Simulation summary

| crystal | symmetry | case | measured | theory | remark | result |
|---|---|---|---|---|---|---|
| K5RbOTe2 | I4mm, #107 | - | - | DFT-r2SCAN | - | formation energy from the elements -1.20 eV per atom |
| CuCdGaS3 | Cm, #8 | +3% isotropic strain within the (001) plane | - | DFT-r2SCAN | - | average volume per atom 21.2 A^3/atom |
| Ag2CdGeSe2Te2 | C2, #5 | uniaxially strained by +1% along [010] | - | M06-SX | - | theoretical direct gap E_g,dir 0.848 eV |
| CuAuIn4 | P4/mmm, #123 | - | - | DFT-PBEsol | - | formation energy from the elements -0.13 eV per atom |
| AgHg2GaTe4 | I-42m, #121 | ε_biax = +2.4% in the (001) plane, all other strains zero | - | DFT-HSE06 | - | theoretical direct gap E_g,dir 0.389 eV; strain energy 10.01 meV per atom; average in-plane stress (σ_xx + σ_yy)/2 (tensile > 0) 1.999 GPa |
| ordered SrZr0.5Ti0.5O3 | C2/m, #12 | -0.8% isotropic strain within the (001) plane | - | rigid-ion Morse (force field) | - | average volume per atom 13.0 A^3/atom |
| Mg3Zn3HfO8 | C2/m, #12 | - | - | SOGGA | - | ε_∞ (isotropic average) 4.181; zero-frequency electronic refractive index (directional average) 2.045 |
| Mg6ZnO7 | I4/mmm, #139 | - | - | DFT-PBEsol | - | hole eff. mass (directional harmonic avg.) 0.825 m0; Hill shear modulus 117.3 GPa; Hill Young's modulus E_H 284.5 GPa; C11 332.2 GPa; C12 59.85 GPa |
| Zr4AgAl3 | Pmmm, #47 | - | - | SOGGA | - | average volume per atom 18.8 A^3/atom |
| CsClF2 | R-3m, #166 | - | - | AFQMC | - | E_coh per atom 2.703 eV per atom |
| WSSe | P-6m2, #187 | strained +2.4% in shear between [1-100] and [0001] | WSSe (Janus 2H-type monolayer, P3m1): highest zone-centre phonon = 420 cm⁻¹ (monolayer, 298 K, Raman) | HSE06+D3 | without LO-TO splitting | highest optical phonon frequency at Γ 449 cm^-1 |
| ordered Ga0.75Al0.25As0.75Sb0.25 | R3m, #160 | strained +1.2% in shear between [0001] and [1-100] | - | DFT-PBEsol | - | strain energy 0.363 meV per atom; σ_shear 0.404 GPa |
| Cd4Se2STe | Pm | - | - | DFT-PBEsol | - | formation energy from the elements -0.52 eV per atom |
| AlBN2 | Pmc21 | at 6 GPa | - | WC | - | average volume per atom 7.9 A^3/atom |
| ordered Hg0.25Zn0.25Cd0.5Te | Pmm2, #25 | - | - | DFT-PBEsol | - | hole eff. mass (directional harmonic avg.) 0.084 m0; Hill shear modulus 15.97 GPa; Hill Young's modulus E_H 42.66 GPa; Γ-point frequency of the computational cell's topmost phonon branch 173.3 cm^-1; energy relative to the composition-weighted average of HgZn3Te4 and HgCd3Te4 in their Pmm2 forms 4.592 meV per atom; Voigt-Reuss-Hill Poisson ratio ν_VRH 0.336 |
| Ni3InSn2 | P6/mmm, #191 | - | - | DFT-r2SCAN | - | orientationally averaged unscreened plasma frequency 4.479 eV; ħω_p,ab 3.083 eV; bare c-axis plasma frequency ω_p,c 6.417 eV; direction-averaged resistivity scaling figure of merit (ρ_0λ) 16.98 10⁻¹⁶ Ω m²; (ρλ)_ab 26.39 10⁻¹⁶ Ω m²; ρ_0 × λ (∥ c) 9.914 10⁻¹⁶ Ω m² |
| chromium(II) selenide | P63/mmc, #194 | - | - | DFT-PBEsol | not the ground state; without LO-TO splitting | highest optical phonon frequency at Γ 228 cm^-1 |
| NbTiS4 | P-1, #2 | - | - | HISS | - | theoretical bandgap 0.00 eV |
| Ge3C | R3m, #160 | - | - | PET-OMAD-S (machine-learned potential) | - | Hill shear modulus 50.96 GPa; Hill Young's modulus E_H 129.7 GPa; C11 152.2 GPa; C12 53.99 GPa; C13 60.56 GPa; C33 212.5 GPa |
| Mg6S5 | C2/m, #12 | - | - | DFT-PBEsol | - | B_0 66 GPa |
| fluorosulfuryl azide | Cc, #9 | - | - | HSE06+D3(BJ) | - | theoretical direct gap E_g,dir 6.367 eV |
| Rh2CuAl3 | P3m1 | - | - | DFT-PBEsol | - | B_0 150 GPa |
| Ge3P4 | P-43m, #215 | - | - | DFT-PBEsol | without LO-TO splitting | highest optical phonon frequency at Γ 358 cm^-1 |
| PbWF6 | R-3, #148 | - | - | vdW-DF | - | electronic density of states near the Fermi level (within about 0.2 eV) 1.854 states/eV per atom; Hill shear modulus 6.82 GPa; Hill Young's modulus E_H 18.96 GPa; C11 39.13 GPa; C12 23.26 GPa; C13 23.54 GPa |
| AgCdSn | I4mm, #107 | - | - | r2SCAN+SOC | - | formation energy from the elements 0.09 eV per atom |
| Hf4NbMoC6 | C2/m, #12 | - | - | BEEF-vdW | doubtful: the cell and its end members may not have kept one structure | energy relative to the composition-weighted average of Hf2NbC3 and Hf2MoC3 in their P-3m1 forms 1.338 meV per atom |
| Ba2GaTaO6 | Fm-3m, #225 | - | - | MACE-MPA-0+D3(BJ) (machine-learned potential) | - | average volume per atom 13.3 A^3/atom |
| ordered Ta4Al0.5Ga0.5Ge | P422, #89 | +2.4% isotropic strain within the (001) plane | - | DFT-r2SCAN | - | theoretical bandgap 0.00 eV |
| Zr3SSe5 | P3m1, #156 | - | - | DFT (LDA) | - | theoretical bandgap 0.24 eV |
| Ba2ZnIn3 | Cm, #8 | - | - | HISS+SOC | - | theoretical bandgap 0.00 eV |
| BaH2CdO2Cl2 | P3m1 | - | - | rev-vdW-DF2 | - | average volume per atom 17.9 A^3/atom |
| ordered SnPbSTe0.5Se0.5 | Pm, #6 | uniaxially strained by -1.2% along [100] | - | GW (G0W0 from PBEsol) | - | theoretical direct gap E_g,dir 1.212 eV |